[r²SCAN+rVV10] Pm2AgHg (Fm-3m, no. 225): ρ = 9.61 g/cm3, energy relative to the most stable decomposition products = -1 meV per atom, Fermi-level density of states = 0.87 per eV per atom
[DFT (r2SCAN)] AlGeAs (R3m, no. 160): volume = 23 Å^3/atom
[HSE06+D3] AgGaSnSe4 (I-4, no. 82): computed band gap = 1.9 eV; vs lab value: AgGaSnSe4 (tetragonal): band gap 1.7 eV
[r²SCAN+DMFT at 600 K with a fixed double counting, paramagnetic, from the conductivity under 0.5 eV] Fe2Co3Ge (P-3m1): DMFT plasma frequency from the optical conductivity below 0.5 eV = 3.87 eV
[Boltzmann equation in PET-OMat, on a structure that the potential relaxed and DFT didn't] β-VTeO4, temperature: 300: avg. phonon linewidth/frequency (300 K, BTE, ML potential) = 2.31 %, proportion of lattice thermal conductivity due to interband phonon tunnelling at room temperature (Boltzmann transport, machine-learned interatomic potential) = 11.94 %, Γ_4ph/Γ_total of heat-carrying modes (300 K, BTE, ML potential) = 8.5 %, phonon mean free path at which the normalized cumulative κ_L reaches 0.5 (BTE with an MLFF, T = 300 K) = 15.9 nm
[Boltzmann equation in r²SCAN, with P's mass set to 50.9] wurtzite-derived Zn2PN3, temperature: 300, mass of: P, mass: 50.9: directionally averaged κ_L at room temperature from the r2SCAN phonon BTE with one element's mass altered = 30.23 W/(m K), phonon thermal conductivity κ_ph in the highest-κ direction at room temperature, from the Boltzmann equation with r2SCAN and a modified mass for one element = 33.18 W/(m K), smallest principal component of the lattice thermal conductivity tensor at room temperature from the Boltzmann transport equation with r²SCAN and a modified mass for one element = 27.60 W/(m K), lattice thermal conductivity anisotropy κ_max/κ_min at room temperature with one element's mass changed (BTE, r2SCAN) = 1.20, mean phonon thermal conductivity of the isotopically pure crystal at room temperature from the Boltzmann transport equation in r2SCAN, with the mass of one element altered = 31.43 W/(m K), mean relative phonon linewidth at room temperature (BTE, r2SCAN, one element's mass changed) = 1.17 %
[DFT (r2SCAN)] Sc3Co2Ge3 (Cmcm): volume = 16 Å^3/atom; vs lab value: volume 16.76 Å³/atom (diffraction)
[DFT (r2SCAN)] La3RuIn (P6_3/mmc, no. 194): rigidity modulus = 26 GPa, Young modulus = 64 GPa
[Boltzmann equation in r²SCAN] CdGa4As4S (R3m, no. 160): relative coherence contribution to the lattice thermal conductivity at room temperature (BTE, r2SCAN) = 0.75 %, κ_L,max/κ_L,min at room temperature (r2SCAN, BTE) = 2.08, r2SCAN BTE phonon thermal conductivity κ_ph in the direction of poorest heat conduction at room temperature = 9.34 W/(m K), r2SCAN BTE mode-averaged phonon linewidth normalized by frequency at room temperature = 0.68 %, directionally averaged lattice contribution to the thermal conductivity at room temperature (DFT, r2SCAN) = 16.05 W/(m K)
[DFT (r2SCAN)] Li3Cd2In3 (Immm, no. 71): electrical resistivity of a square nanowire 8 nm wide at room temperature (r2SCAN, with any SOC correction) = 21.4 μΩ cm, electron mean free time in the Drude model at room temperature = 8.9 fs, electrical resistivity due to phonon scattering at 77 K in the Ziman approximation, using r2SCAN with any correction for spin-orbit interaction = 1.99 μΩ cm, ħω_p (r²SCAN) = 7.32 eV, relative increase in electron-phonon resistivity with temperature at room temperature in r²SCAN (spin-orbit correction included, if any) = 0.353 % per K, ρ_max/ρ_min over directions (r2SCAN, SOC-corrected where applicable) = 1.27
[DFT (r2SCAN)] Pr5Ir2O12 (C2/m, no. 12): rigidity modulus = 61 GPa, Young modulus = 160 GPa
[r²SCAN+U] GdMoO4F (P2_1/c, no. 14) (remark: the magnetic order is undecided): highest magnetic moment on any atom = 6.86 μ_B, saturation magnetic polarisation J_s = 0.00 T, FM stabilisation energy against the most favourable competing order = 0.0 meV per magnetic atom